Computed values

Calculations on gallium monochloride (Cmcm, No. 63) (uniaxial strain ε = +0.8% along [001]) with rVV10 (remark: without LO-TO splitting) yield a highest Γ-point phonon frequency of 291 cm^-1.
Calculations on Rb2SrCd2O4 (C2/m) (on the lattice of Rb2BaCd2O4) with OFR2 yield a calculated E_g of 1.32 eV.
Calculations on BaRuPb2O6 (R-3) with SevenNet-l3i5 (machine-learned potential) yield a min. optical phonon freq. at Γ (imag. as negative) of 68.56 cm^-1.
With rev-vdW-DF2, we obtain for Ca3STe2 (I4/mmm) an average volume per atom of 28.8 Å^3/atom.
With DFT-r2SCAN, we obtain for Co3ZnC (Pm-3m) a calculated E_g of 0.00 eV.
Calculations on Pb2SSe (R-3m, No. 166) with DFT-PBEsol yield a VRH shear modulus G of 31.55 GPa, a Hill-averaged Young's modulus of 79.87 GPa, an elastic stiffness constant C11 of 97.04 GPa, an elastic stiffness constant C12 of 29.43 GPa and an elastic stiffness constant C13 of 44.38 GPa.
Calculations on silver thallium iodide (AgTlI2) (I4/mcm, No. 140) (external pressure of 1 GPa) with DFT-HSE06 yield a calculated smallest direct gap of 2.078 eV.
Calculations on AgGa3As2Te2 (P-4m2, No. 115) with DFT-HSE06 yield a calculated smallest direct gap of 0.674 eV.
With DFT-HSE06, we obtain for Pb2GeS2Se (I4/mmm, No. 139) (cell parameters taken from Pb2SnS2Se) a calculated smallest direct gap of 1.053 eV.
With HSE06+D3(BJ), we obtain for scandium(III) telluride (P-3m1, No. 164) (remark: doubtful: it includes the strain energy of another functional's geometry) a formation energy per atom of -1.38 eV atom⁻¹.
Experimentally, unstrained Cu2ZnGeSe4 (I-42m) has a volume of 21.73 Å³/atom (diffraction). Calculations on stannite-type CZGSe ((001) in-plane biaxial strain of +1%) with HISS yield an average volume per atom of 22.0 Å^3/atom.
With DFT-PBEsol, we obtain for the Cr-Au compound CrAu4 (C2/m, No. 12) ((001) in-plane biaxial strain of +4.5%) a net spin moment of 0.00 Bohr magnetons per atom.